Calculated properties

When ceria (cerium dioxide) (space group Fm3̄m, no. 225) (+3% shear strain between [001] and [110]) is calculated with r2SCAN meta-GGA, the frequency of the lowest Γ-point optical mode (negative values denote imaginary frequencies) is 261.1 1/cm, the ε∞ (isotropic average) is 6.918 and the long-wavelength index of refraction (isotropic average) is 2.630. Experiment gives unstrained CeO2 (Fm-3m) an electronic permittivity of 5.31 (single crystal, transmissivity and reflectivity) and a refractive index of 2.1 (infrared). When Pb3SnSe4 (space group R-3m) is calculated with BEEF-vdW, the frequency of the lowest Γ-point optical mode (negative values denote imaginary frequencies) is -29.98 1/cm.